When NbCl4 (C2/m) (at 2 GPa) is calculated with HSE06@PBE, the calculated band gap is 1.80 eV.
When Al2ScYO6 (P2_1/c) is calculated with DFT (PBE), the calculated band gap is 3.31 eV.
When pyrochlore Hf2Y2O7 (at 8 GPa) is calculated with HSE06@PBE, the calculated band gap is 4.81 eV.
When AlPb2 (I4/mmm) is calculated with DFT (PBEsol), the calculated band gap is 0.00 eV.
When LaSO (Cmce) is calculated with vdW-DF2, the calculated band gap is 1.70 eV. Experiment gives it a band gap of 2.56 eV (powder, diffuse reflectance).
We ran PBE0@PBE on stishovite (SiO2) (at 4 GPa) and found that its calculated band gap is 8.65 eV. In experiments on SiO2 (P42/mnm) at ambient pressure, the optical gap is 8.75 eV (single crystal, 290 K, optical absorption threshold).
When SnTl2Cl6 (Fm-3m) (-1.2% biaxial strain in the (001) plane) is calculated with DFT (PBEsol), the calculated band gap is 2.18 eV.
When Au2GaAlS4 (I-4) is calculated with HSE06@PBE, the calculated band gap is 1.18 eV.
When a 2D slab of In2SeS is calculated with revPBE, the calculated band gap is 1.64 eV.
We ran DFT-LDA on Pt3PdSi4 (Pm) (+2.4% biaxial strain in the (100) plane) and found that its calculated band gap is 0.00 eV.
When Zr2GeSiO8 (R3m) (at 6 GPa) is calculated with HSE06@PBE, the calculated band gap is 6.36 eV.
We ran PBE0 on Hg4S2SeTe (P3m1) (P3m1 order with 20% unlike pairs) and found that its calculated band gap is 0.21 eV.
We ran DFT (PBE) on Pb6SeS5 (C2/m) (+1.5% biaxial strain in the (010) plane, other dimensions held) and found that its calculated band gap is 0.51 eV.
We ran GW (G0W0@PBE) on LiCl (I4/mmm) and found that its calculated band gap is 8.34 eV. Experiment gives LiCl (NaCl structure, Fm-3m) a band gap of 9.4 eV.
We ran DFT (PBE) on Pb3CaSe2S2 (P4/mmm) (remark: doubtful: the gap is so narrow that the bands may be crossed or inverted) and found that its calculated band gap is 0.14 eV.
We ran DFT (PBEsol) on AlScN2 (Cm) (+1.5% uniaxial strain along [001]) and found that its calculated band gap is 2.85 eV.
When pyrochlore Mn2Y2O7 (no spin) is calculated with TPSS, the calculated band gap is 0.00 eV.
We ran HSE06 hybrid DFT on Cu2HOI (Pnma) (at 8 GPa) and found that its calculated band gap is 2.07 eV.
We ran PBE+rVV10L on AlSc4N5 (I4/mmm) (remark: doubtful: the gap is so narrow that the bands may be crossed or inverted) and found that its calculated band gap is 0.05 eV.
We ran DFT-LDA on Pb2SrBaO6 (Pmma) (Pmma order with 33% unlike pairs) and found that its calculated band gap is 0.33 eV.
When ZnCaO2 (P3m1) is calculated with DFT (PBE), the calculated band gap is 1.75 eV.
When ZnSnO2 (R3m) is calculated with HSE06@PBE, the calculated band gap is 1.37 eV.
When Pb2Sn2SSe3 (Pm) (at 2 GPa) is calculated with GLLB-SC, the calculated band gap is 1.13 eV.
When ZrTiO4 (Cmmm) (-1.5% uniaxial strain along [001]) is calculated with HSE06 hybrid DFT, the calculated band gap is 3.60 eV. Experiment gives unstrained ZrTiO4 (alloy, Pbcn) a band gap of 3.65 eV (diffuse reflectance at room temperature).
We ran revTPSS on Tl2CdSe2O6 (R-3m) (on the lattice of K2CdSe2O6) and found that its calculated band gap is 3.02 eV.
We ran HSE06 hybrid DFT on CaPdCl6 (R-3) and found that its calculated band gap is 2.32 eV.
We ran PBE0 on Cd3SSe2 (I-4m2) and found that its calculated band gap is 2.34 eV.
When BAs (P6_3/mmc) (+3% biaxial strain in the (0001) plane, other dimensions held) is calculated with DFT-LDA, the calculated band gap is 0.00 eV. As measured, unstrained BAs (F-43m) has a band gap of 1.8 eV (approximate value).
We ran B3LYP on Hf2TiSnO8 (Immm) (+1.5% uniaxial strain along [010]) and found that its calculated band gap is 3.75 eV.
When TiNiSi4 (Amm2) (at 7.5 GPa) is calculated with r2SCAN meta-GGA, the calculated band gap is 0.00 eV.
We ran HSE06@PBE on In2AlN3 (P3m1) (-1% biaxial strain in the (0001) plane) and found that its calculated band gap is 1.20 eV.
We ran DFT (PBE) on BiSb3Pb4O14 (R-3m) (on the lattice of BiSb3Sn4O14) and found that its calculated band gap is 1.29 eV.